{"formula": "Nb2WMoS8", "sg": "Pmm2", "case": "Bi_Nb defect (site 1 of 2), 25% Bi-doped", "xc": "rev-vdW-DF2", "density of states N(E) averaged over approximately EF ± 0.4 eV [states/eV per atom]": 0.430}
{"formula": "NaLaO2", "sg": "I41/amd", "xc": "HSEsol", "computed direct band gap [eV]": 4.449}
{"formula": "WP2", "sg": "Cmc21", "case": "(010) surface, 22.3 Å film", "xc": "BLYP", "density of states N(E) averaged over approximately EF ± 0.2 eV [states/eV per atom]": 0.289}
{"formula": "PbFCl-type CaFBr", "sg": "P4/nmm", "xc": "DFT-PBEsol", "lattice parameter a [Å]": 3.828, "c lattice constant [Å]": 8.155, "experimental value": "a = 3.883, c = 8.05 Å"}
{"formula": "rutile GeO2", "sg": "P42/mnm", "case": "(001) face, 7.2 Å thick", "xc": "PBE+rVV10L", "ionization potential [eV]": 7.01}
{"formula": "RuCuAl4", "sg": "R-3m", "xc": "DFT-PBEsol", "formation energy per atom [eV/atom]": -0.24}
{"formula": "ZnCd2WN4", "sg": "Pc", "xc": "DFT (LDA)", "remark": "doubtful: it includes the strain energy of another functional's geometry", "formation energy referenced to the Pmn21 phases of Zn3WN4 and Cd3WN4 [meV/atom]": 0.284}
{"formula": "K2BiSbTe4", "sg": "C2/m", "xc": "SevenNet-l3i5 (machine-learned potential)", "average volume per atom [Å³ per atom]": 37.4}
{"formula": "Ge3SiO8", "sg": "P2/m", "case": "Al_Si defect, on 1 of 4 sublattice sites", "xc": "PET-OMat-S (machine-learned potential)", "ΔE_sub [eV]": 0.32}
{"formula": "diamond-cubic Ge", "sg": "Fd-3m", "case": "Sb substituting for Ge, 1 in 32", "xc": "DFT-PBEsol", "ΔE_sub [eV]": 0.85}
{"formula": "HfZrSn2Si4O16", "sg": "P-4m2", "xc": "MACE-MPA-0 (machine-learned potential)", "bulk modulus B [GPa]": 201}
{"formula": "Ca2NCl", "sg": "R-3m", "case": "(11-20) face, 7.2 Å thick", "xc": "DFT-PBEsol", "⟨dNN⟩ [Å]": 2.387, "distance between the top and bottom atomic planes of the slab [Å]": 5.690, "closest atom–atom distance [Å]": 2.223}
{"formula": "Cd2GaTaP4", "sg": "Pmm2", "case": "Si_P defect (next to 2 Cd and 2 Ta), on 1 of 16 sublattice sites", "xc": "DFT-PBEsol", "total magnetic moment per cell [μ_B]": 0.925, "largest on-site spin moment [μ_B]": 0.104}
{"formula": "half-Heusler MgNiBi", "case": "(110) face, 11.1 Å thick", "xc": "DFT-PBE", "⟨dNN⟩ [Å]": 2.649, "distance between the top and bottom atomic planes of the slab [Å]": 9.051, "closest atom–atom distance [Å]": 2.543}
{"formula": "Ga4TeSe3", "sg": "P3m1", "case": "Cl_Te defect, on 1 of 4 sublattice sites", "xc": "MACE-MPA-0+D3(BJ) (machine-learned potential)", "ΔE_sub [eV]": -0.93}
{"formula": "Al2PAs", "sg": "R3m", "xc": "mBJ", "computed band gap [eV]": 2.11}
{"formula": "WMoS2Te2", "sg": "P3m1", "xc": "rev-vdW-DF2", "lattice parameter a [Å]": 3.348, "c lattice constant [Å]": 13.28}
{"formula": "D0a MoNi3", "case": "(100) face, 6.4 Å thick", "xc": "WC", "density of states N(E) averaged over approximately EF ± 0.2 eV [states/eV per atom]": 1.040}
{"formula": "TlAlPAs", "sg": "R3m", "case": "Sn_Tl defect (next to 1 As and 3 P), on 1 of 8 sublattice sites", "xc": "DFT (LDA)", "remark": "doubtful: it includes the strain energy of another functional's geometry", "ΔE_sub [eV]": -0.04}
{"formula": "CdZnS2", "sg": "P63mc", "case": "(10-10) face, 3.5 Å thick", "xc": "DFT-PBE", "conduction band minimum below the vacuum level [eV]": 3.79}
{"formula": "ScS", "sg": "Immm", "xc": "DFT (LDA)", "density of states N(E) averaged over approximately EF ± 0.4 eV [states/eV per atom]": 0.513}
{"formula": "MgPb4SnSe4S2", "sg": "P2/m", "xc": "PET-OMAD-S (machine-learned potential)", "average volume per atom [Å³ per atom]": 25.8}
{"formula": "α-CuInSe2", "xc": "DFT (LDA)", "remark": "doubtful: it includes the strain energy of another functional's geometry", "formation energy per atom [eV/atom]": -0.37, "experimental value": "formation enthalpy -200 kJ/mol"}
{"formula": "CoAgGe2", "sg": "Pmc21", "xc": "PET-OMat-S (machine-learned potential)", "Hill shear modulus [GPa]": 33.30, "VRH-averaged elastic modulus E [GPa]": 89.24, "highest phonon frequency at q = 0 for the cell used in the calculation [cm^-1]": 253.6}